Simulation summary

Formula  Space group  System  measured  Functional  Remark  Result
Na2HgSe2  I4/mmm, no. 139  biaxially strained by -0.8% in the (001) plane  -  DFT-r2SCAN  -  lattice constant a 4.209 Å; c lattice constant 16.39 Å; calculated density 4.626 g/cm^3; nearest-neighbor distance averaged over all atoms 2.655 Å; minimum first-shell distance around Na 2.990 Å; maximum first-shell Na–neighbour separation r_max 3.044 Å
K2Ga2GeO6  C2/m, no. 12  P = 9 GPa  -  DFT-HSE06  -  lattice constant a 5.020 Å; lattice parameter b 8.670 Å; c lattice constant 6.223 Å; calculated density 4.936 g/cm^3; nearest-neighbor distance averaged over all atoms 2.034 Å; average of the 2 shortest interatomic distances from the K site 2.573 Å
Cd3ZnSe4  Cm, no. 8  -  -  DFT-HSE06  -  lattice constant a 15.78 Å; lattice parameter b 4.258 Å; c lattice constant 7.394 Å; calculated density 5.429 g/cm^3; nearest-neighbor distance averaged over all atoms 2.566 Å; angle β between the conventional lattice vectors a and c 117.8 degrees
Y3Sc2InN6  P3m1  -  -  DFT-PBEsol  -  lattice constant a 3.334 Å; c lattice constant 16.14 Å; calculated density 5.938 g/cm^3; nearest-neighbor distance averaged over all atoms 2.331 Å
SnGeO2  P4/nmm  -  -  r2SCAN+rVV10  -  lattice constant a 3.677 Å; c lattice constant 9.096 Å; calculated density 6.030 g/cm^3; nearest-neighbor distance averaged over all atoms 2.136 Å; minimum first-shell distance around Sn 2.189 Å; maximum first-shell Sn–neighbour separation r_max 2.189 Å
BeSe  P42/mnm  +2% uniaxial strain along [001]  unstrained BeSe (sphalerite, F-43m): density = 4.315 g/cm³  DFT-r2SCAN  -  lattice constant a 6.241 Å; c lattice constant 3.743 Å; calculated density 4.009 g/cm^3; nearest-neighbor distance averaged over all atoms 2.234 Å; minimum first-shell distance around Se 2.234 Å; maximum first-shell Se–neighbour separation r_max 2.262 Å
VTaGe4  C2/m  at 20 GPa  -  DFT-r2SCAN  -  lattice constant a 8.688 Å; lattice parameter b 3.201 Å; c lattice constant 6.412 Å; calculated density 10.46 g/cm^3; nearest-neighbor distance averaged over all atoms 2.596 Å; minimum first-shell distance around Ge 2.583 Å
ZrTiPd2Cu2In2  P-4m2, no. 115  -  -  DFT-r2SCAN  doubtful: the k-mesh, or the interpolation on it, may be too coarse  lattice constant a 4.509 Å; c lattice constant 6.460 Å
Sb4Se3  R-3m, no. 166  -  -  r2SCAN+D3(BJ)  -  lattice constant a 4.115 Å; c lattice constant 40.64 Å; calculated density 6.050 g/cm^3; nearest-neighbor distance averaged over all atoms 2.852 Å; minimum first-shell distance around Se 2.812 Å; maximum first-shell Se–neighbour separation r_max 2.995 Å
La3AgAl3Ge2  P-62m  -  -  DFT-r2SCAN  -  lattice constant a 7.366 Å; c lattice constant 4.478 Å; calculated density 5.925 g/cm^3; nearest-neighbor distance averaged over all atoms 2.910 Å
Zn2STe  P-4m2, no. 115  uniaxial strain ∥ [001]: +0.8%  -  DFT-r2SCAN  -  lattice constant a 4.069 Å; c lattice constant 5.772 Å; calculated density 5.047 g/cm^3; nearest-neighbor distance averaged over all atoms 2.448 Å; minimum first-shell distance around S 2.397 Å; maximum first-shell S–neighbour separation r_max 2.397 Å
Sr2TeI2  P-3m1  +1% biaxial strain in the (0001) plane  -  HSE06+D3  -  lattice constant a 4.804 Å; c lattice constant 10.90 Å; calculated density 4.241 g/cm^3; nearest-neighbor distance averaged over all atoms 3.302 Å; minimum first-shell distance around Sr 3.285 Å; maximum first-shell Sr–neighbour separation r_max 3.367 Å
2H-carborundum  P63mc, no. 186  -  a = 3.08 Å (2H, approximate value), density = 3.2 g/cm³ (2H wurtzite, single crystal, X-ray density, X-ray diffraction)  DFT-r2SCAN  -  lattice constant a 3.074 Å; c lattice constant 5.047 Å; calculated density 3.223 g/cm^3; nearest-neighbor distance averaged over all atoms 1.882 Å; minimum first-shell distance around C 1.882 Å; maximum first-shell C–neighbour separation r_max 1.897 Å
CaYSe2  P4/mmm  -  -  DFT-r2SCAN  -  lattice constant a 4.114 Å; c lattice constant 5.829 Å; calculated density 4.830 g/cm^3; nearest-neighbor distance averaged over all atoms 2.909 Å
4H-Ag  P63/mmc  +1.2% uniaxial strain along [11-20]  unstrained Ag (Fm-3m): density = 10.5 g/cm³ (bulk); unstrained Ag (P63/mmc): a = 2.886, c = 10 Å (diffraction)  DFT-r2SCAN  -  lattice constant a 2.908 Å; c lattice constant 9.416 Å; calculated density 10.30 g/cm^3; nearest-neighbor distance averaged over all atoms 2.894 Å; minimum first-shell distance around Ag 2.894 Å; maximum first-shell Ag–neighbour separation r_max 2.945 Å
SrCaNI  P63mc  -  -  DFT-r2SCAN  -  lattice constant a 3.912 Å; c lattice constant 15.05 Å; calculated density 4.472 g/cm^3; nearest-neighbor distance averaged over all atoms 2.756 Å
Cu2InGaS4  I-4, no. 82  -  -  DFT-HSE06  -  lattice constant a 5.455 Å; c lattice constant 10.87 Å; calculated density 4.515 g/cm^3; nearest-neighbor distance averaged over all atoms 2.330 Å; minimum first-shell distance around In 2.471 Å; maximum first-shell In–neighbour separation r_max 2.471 Å
InAlPAs  R3m  +0.5% biaxial strain in the (0001) plane  -  DFT-r2SCAN  -  lattice constant a 4.116 Å; c lattice constant 19.97 Å; calculated density 4.212 g/cm^3; nearest-neighbor distance averaged over all atoms 2.437 Å; minimum first-shell distance around In 2.539 Å; maximum first-shell In–neighbour separation r_max 2.642 Å
In5GaP5Sb  Pmm2, no. 25  -  -  DFT-r2SCAN  -  lattice constant a 4.193 Å; lattice parameter b 4.194 Å; c lattice constant 17.86 Å; calculated density 4.865 g/cm^3; nearest-neighbor distance averaged over all atoms 2.548 Å
B-type yttrium sesquioxide  -  -  a = 13.892, b = 3.494, c = 8.614 Å (synchrotron powder XRD, on the paper's own axes), density = 5.41 g/cm³ (monoclinic, theoretical (X-ray) density)  DFT-r2SCAN  -  lattice constant a 13.95 Å; lattice parameter b 3.489 Å; c lattice constant 8.613 Å; calculated density 5.454 g/cm^3; nearest-neighbor distance averaged over all atoms 2.234 Å; angle β between the conventional lattice vectors a and c 100.2 degrees
Fe2Al3  I4/mmm, no. 139  -  -  DFT-PBEsol  -  lattice constant a 2.913 Å; c lattice constant 14.24 Å; calculated density 5.293 g/cm^3; nearest-neighbor distance averaged over all atoms 2.427 Å; Fe–neighbour distance averaged over the 8 closest atoms 2.458 Å
Au2AgCd  P4/mmm  -  -  DFT-r2SCAN  -  lattice constant a 3.066 Å; c lattice constant 7.686 Å; calculated density 14.12 g/cm^3; nearest-neighbor distance averaged over all atoms 2.890 Å; Cd–neighbour distance averaged over the 12 closest atoms 2.962 Å
BaCa2Y  P4/mmm, no. 123  -  -  DFT-r2SCAN  -  lattice constant a 4.238 Å; c lattice constant 9.838 Å; calculated density 2.879 g/cm^3; nearest-neighbor distance averaged over all atoms 3.763 Å
Zn4S2SeTe  I-4, no. 82  -  -  DFT-r2SCAN  -  lattice constant a 5.643 Å; c lattice constant 11.25 Å; calculated density 4.935 g/cm^3; nearest-neighbor distance averaged over all atoms 2.396 Å